First-principles data

ZrNiSi$_2$ (space group Pmn2$_1$, orthorhombic), +0.8% isotropic strain within the (001) plane by DFT-LDA => D(E) averaged from about 0.2 eV below to about 0.2 eV above E$_F$ 0.268 states/eV per atom, E$_{strained}$ − E$_{unstrained}$ 1.734 meV atom⁻¹, mean in-plane stress (negative in compression) 2.588 GPa
3C-SiC by PBE+D3(BJ) => structural energy difference relative to the P3m1 form -1.26 meV atom⁻¹
SnSiO$_4$ (space group C2, monoclinic), pressure: 1.5 GPa by DFT (PBE) => volume per atom 17 A^3/atom
Pb$_2$HfSnO$_6$ (space group R3m, rhombohedral) by MACE-MPA-0 (machine-learned potential) => minimum optical phonon frequency ω$_{min}$ at the Γ point (imaginary modes negative) -84.75 1/cm
NbSb$_2$ (space group C2/m, monoclinic), -1.2% isotropic strain within the (010) plane by PET-OMAD-S (machine-learned potential) => volume per atom 22 A^3/atom; vs expt.: unstrained NbSb2 (C2/m): volume 22.35 Å³/atom (diffraction)
CoRuAl (space group F-43m) by r2SCAN meta-GGA => formation energy per atom 0.1 eV/atom
Nb$_2$V$_2$CN$_3$ (space group Cmmm, orthorhombic) by PET-MAD-S 1.6 (machine-learned potential) => Hill-averaged shear modulus G$_H$ 119.7 GPa, VRH-averaged elastic modulus E 314.5 GPa, ν$_H$ 0.314, speed of sound (longitudinal, polycrystalline) 7.868 km/s, v$_t$ (polycrystal) 4.100 km/s, Θ$_D$ (elastic) 634.8 K
TiRu$_2$Al (space group P4/mmm, tetragonal), +3% axial strain along [001] at fixed cross-section by DFT (PBEsol) => minimum optical phonon frequency ω$_{min}$ at the Γ point (imaginary modes negative) 150.8 1/cm